KSrP [P6_3/mmc] was studied in DFT (r2SCAN), where its mass density equals 2.99 g/cm³, its decomposition energy (negative if stable) equals 291 meV per atom and its cohesion energy equals 2.64 eV per atom. Within DFT-PBE, LiPbGaF6 [P-31c] is found to have a calculated band gap E_g of 4.82 eV. Within r²SCAN+U+rVV10, Ni3MnCl8 [R-3m] is found to have a mass density of 3.44 g/cm³ and a decomposition energy (negative if stable) of 10 meV per atom. Within DFT (r2SCAN), U3Hf9Re2 [P6_3/mmc] is found to have a mass density of 14.98 g/cm³, a decomposition energy (negative if stable) of 218 meV per atom, a cohesion energy of 6.25 eV per atom and a DOS at the Fermi level of 1.41 per eV per atom. Within r²SCAN+rVV10, YPtSb [F-43m] is found to have a V/N of 23.5 Å³ per atom. Measurements on it find a volume of 23.05 Å³/atom (diffraction). delafossite AgGaO2 [R-3m] was studied in DFT (r2SCAN), where its mass density equals 7.27 g/cm³, its decomposition energy (negative if stable) equals -63 meV per atom and its cohesion energy equals 4.27 eV per atom. Within DFT-PBEsol, TaNCl [Pmmn] (compare: mixture) is found to have a V_PBEsol of 18.32 Å³ per atom and a PBEsol formation enthalpy ΔH_f at 0 K of -1.281 eV per atom. Within DFT (r2SCAN), Na2Ba2(O2)3 [I2_13] is found to have a calculated band gap E_g of 3.58 eV. Cs2AgAsCl6 [Amm2] was studied in r²SCAN+rVV10, where its formation enthalpy equals -1.46 eV per atom. Within DFT (r2SCAN), Hf3TaC4 [Pm-3m] is found to have a bulk modulus of 269 GPa. SrAsCl [Pnma] was studied in DFT-PBE, where its net spin moment equals 0.00 μB per atom. Within hybrid DFT (HSE06), Ba2HgSn [Fm-3m] is found to have a calculated band gap E_g of 0.26 eV.